DFT results

r2SCAN+SOC run on SnLu2 (space group P63/mmc) finished: average volume per atom = 25 A^3/atom
PET-MAD-S 1.6 (machine-learned potential) run on InLaF6 (space group Fm-3m) finished: average volume per atom = 21 A^3/atom
DFT (r2SCAN) run on Ag2InLi3At6 (space group P31m) finished: average volume per atom = 41 A^3/atom
TPSS run on ordered Ti0.5Hf0.5Ga0.5Al0.5 (space group Pmmm) finished: average volume per atom = 17 A^3/atom
PET-OMat-S (machine-learned potential) run on Al3Fe4Ge (space group P4/mmm) finished: average volume per atom = 12 A^3/atom
DFT (r2SCAN) run on NiPt2Au9 (space group C2/m) finished: average volume per atom = 17 A^3/atom
SevenNet-l3i5 (machine-learned potential) run on anatase-type SnO2 finished: average volume per atom = 14 A^3/atom [experiment: SnO2 (P42/mnm): volume = 11.91 Å³/atom (diffraction)]
hybrid DFT (HSE06) run on Mg2V4CN (space group P-3m1) finished: average volume per atom = 13 A^3/atom
DFT (r2SCAN) run on Cd2Hg2SeTe3 (space group P3m1) finished: average volume per atom = 34 A^3/atom
DFT-PBEsol run on BiInO2 (space group P63/mmc), -3.6% biaxial strain in the (11-20) plane finished: average volume per atom = 16 A^3/atom
DFT-PBEsol run on HfNb5 (space group C2/m), -1% uniaxial strain along [100] finished: average volume per atom = 18 A^3/atom
DFT (LDA) run on AlTe (space group Fm-3m), +1.5% uniaxial strain along [001] finished: average volume per atom = 24 A^3/atom
rev-vdW-DF2 run on In2Au (space group Fm-3m) finished: average volume per atom = 24 A^3/atom [experiment: volume = 22.91 Å³/atom (diffraction)]
DFT (r2SCAN) run on ZrCaK2S4 (space group P2/m) finished: average volume per atom = 25 A^3/atom
WC run on GaAlSb2 (space group R3m), +2.4% biaxial strain in the (0001) plane finished: average volume per atom = 30 A^3/atom
DFT (LDA) run on ordered Cs0.5Rb0.5Te (space group Pmc21), +1% biaxial strain in the (001) plane finished: average volume per atom = 39 A^3/atom